DFT results

At the r2SCAN+D3(BJ) level, KBe2BO3F2 (R32) (-2.25% biaxial strain in the (10-10) plane, other dimensions held) shows an average ε∞ of 2.181 and a polarization-averaged long-wavelength refractive index of 1.477. Experimentally, unstrained KBe2BO3F2 (R32) has a refractive index of 1.492 (at 400 nm, in the basal plane).
At the PBEsol level, triclinic Ag₄Al₄S₅O₃ (P1) shows an average ε∞ of 5.663 and a polarization-averaged long-wavelength refractive index of 2.380.
At the HLE16 level, hexagonal CaSiTeO₆ (P6̄c2) (+1.5% uniaxial strain parallel to [0001]) shows an average ε∞ of 3.025, a polarization-averaged long-wavelength refractive index of 1.739 and an optical birefringence (extraordinary minus ordinary) of -0.182.
According to PBEsol, bismite (Bi₂O₃) has an average ε∞ of 6.868 and a polarization-averaged long-wavelength refractive index of 2.621. In experiments on it, the refractive index is 2.42 (α (bismite), at 589 nm).